{"compound": "Ga2TeF4", "space_group": "#129", "method": "r2SCAN+rVV10", "volume [Å³ per atom]": 18.0}
{"compound": "Ta3Mo3C", "space_group": "#8", "method": "r²SCAN", "volume [Å³ per atom]": 15.1}
{"compound": "Cu3Si", "space_group": "#59", "method": "r²SCAN", "volume [Å³ per atom]": 11.6}
{"compound": "Ti3B", "space_group": "#11", "method": "r²SCAN", "volume [Å³ per atom]": 14.0}
{"compound": "SrGaS3", "space_group": "#65", "method": "r²SCAN", "volume [Å³ per atom]": 22.6}
{"compound": "La2NiHfO6", "space_group": "P21/c", "method": "r2SCAN+U+rVV10", "volume [Å³ per atom]": 13.0}
{"compound": "ScGaTe2Se", "space_group": "#62", "method": "r2SCAN+rVV10", "volume [Å³ per atom]": 29.8}
{"compound": "BiTiOsO6", "space_group": "#1", "method": "HSE", "volume [Å³ per atom]": 14.9}
{"compound": "ZrSnGe", "space_group": "#123", "method": "r²SCAN", "volume [Å³ per atom]": 23.6}
{"compound": "CuMgGe3N5", "space_group": "#9", "method": "r²SCAN", "volume [Å³ per atom]": 11.4}
{"compound": "BaFe8In4V2O24", "space_group": "#164", "method": "r2SCAN+U", "volume [Å³ per atom]": 12.5}
{"compound": "Ru2CuSn", "space_group": "#143", "method": "r²SCAN", "volume [Å³ per atom]": 14.9}
{"compound": "Ti3Ir8Ga", "space_group": "#123", "method": "r²SCAN", "volume [Å³ per atom]": 14.3}
{"compound": "Gd2CuO4", "space_group": "#139", "method": "r2SCAN+U", "volume [Å³ per atom]": 12.8, "experimental value": "volume = 12.75 Å³/atom (diffraction)"}
{"compound": "AlTiS3", "space_group": "#13", "method": "r2SCAN+rVV10", "volume [Å³ per atom]": 19.6}
{"compound": "Tb3Cr3Te4", "space_group": "#6", "method": "r²SCAN", "volume [Å³ per atom]": 29.0}
{"compound": "Mg3AgSb3", "space_group": "#187", "method": "r2SCAN+rVV10", "volume [Å³ per atom]": 23.9}
{"compound": "LiV3Mo6N12", "space_group": "P21/c", "method": "GGA-PBEsol", "volume [Å³ per atom]": 9.7}
{"compound": "BiFe4SbO9", "space_group": "Pmc21", "method": "r2SCAN+U", "volume [Å³ per atom]": 13.5}
{"compound": "Sn2SiO6", "space_group": "P21", "method": "r2SCAN+rVV10", "volume [Å³ per atom]": 11.9}
{"compound": "MoN", "space_group": "#18", "system": "non-spin-polarized", "method": "r²SCAN", "volume [Å³ per atom]": 11.1, "experimental value": "MoN (P63mc): volume = 10.01 Å³/atom (diffraction)"}
{"compound": "GaSn3As5", "space_group": "P21", "method": "r2SCAN+rVV10", "volume [Å³ per atom]": 23.9}
{"compound": "Y3RuSb6", "space_group": "#4", "method": "r2SCAN+rVV10", "volume [Å³ per atom]": 26.7}
{"compound": "MoGe3P5", "space_group": "#164", "method": "r2SCAN+rVV10", "volume [Å³ per atom]": 19.9}